DFT results

stannite Cu₂CoSnSe₄, +2.4% biaxial (110) strain at constant perpendicular cell length / GGA-PBEsol / mean NN distance 2.410 Å / shortest Sn nearest-neighbour distance 2.657 Å / longest Sn bond length in the first coordination shell 2.675 Å
orthorhombic CaTiO3 in Pnma, +2% biaxial strain in the (001) plane / r²SCAN (remark: doubtful) / reciprocal of the direction-averaged inverse hole effective mass 3.191 m₀
Mg2PBr in P3m1, -3.6% biaxial strain in the (0001) plane, other dimensions held / GGA-PBE / minimum optical phonon frequency ω_min at the Γ point (imaginary modes negative) 75.40 cm-1
CaCdZnS₃ in P3m1, +1% (0001) biaxial strain / vdW-DF-C09 / strain-induced change in total energy 1.264 meV/atom / avg. in-plane stress (+ = tension) 0.840 GPa
rhombohedral Sb, under +6.75% shear between [0001] and [11̄00] / GGA-PBEsol / mean NN distance 2.909 Å / shortest Sb nearest-neighbour distance 2.909 Å / longest Sb bond length in the first coordination shell 3.502 Å
TiNbO₄ in I4̄m2 / GGA-PBEsol / DOS within ~0.2 eV of EF 0.575 states/eV per atom / spin polarization near the Fermi level 58.06 % / maximum spin magnetic moment on a single atom 0.406 μ_B
Li₂MgSn in P6₃/mmc / r²SCAN / atomic volume 21.9 A^3/atom
BaGaBO₃F₂ in P6̄2c / SevenNet-0 (machine-learned potential) / incompressibility 64 GPa
10H-SiC in P3m1 / DFT-LDA / calculated energy gap 1.95 eV; vs observed: SiC (4H, P63mc): band gap = 3.2 eV (298 K)
MoS₂, atomically thin sheet / DFT-LDA / EA 4.58 eV
HgCd₃S₃Se in P3m1 / GGA-PBE / elastic stiffness coefficient c13 33.99 GPa / elastic stiffness coefficient c33 83.05 GPa / elastic stiffness coefficient c44 13.75 GPa
B2 RbBr, under uniaxial strain of +2.25% in the [110] direction / GGA-PBE (remark: without LO-TO splitting) / highest phonon wavenumber at q = 0 (without LO–TO splitting) 68 cm-1; vs observed: RbBr (Fm-3m): highest zone-centre phonon = 88 cm⁻¹ (film, far-infrared transmission)